First-principles data

r2SCAN meta-GGA gives RuAl2B6 in R-3m, No. 166 a V/N of 8.5 Å^3/atom.
GFN1-xTB (tight binding) predicts that InGa7P5As3 in Cm has a V/N of 23.2 Å^3/atom.
DFT (PBEsol) gives WVGe2Si2 in P4mm, No. 99 a V/N of 13.8 Å^3/atom.
PBE+D3(BJ) predicts that ZrS2 in P-3m1, No. 164 (under 3 GPa pressure) has a V/N of 20.3 Å^3/atom.
DFT (PBE) predicts that SnSiGe2 in R3m has a V/N of 26.0 Å^3/atom.
r2SCAN+D3(BJ) gives In4S3Se3 in P2/m (+3% biaxial strain in the (001) plane) a V/N of 25.2 Å^3/atom.
rev-vdW-DF2 gives Rb2WI6 in Fm-3m, No. 225 a V/N of 38.8 Å^3/atom.
r2SCAN meta-GGA predicts that CdTe in P63/mmc, No. 194 has a V/N of 28.5 Å^3/atom. As measured, CdTe (F-43m) has a volume of 34.01 Å³/atom (diffraction).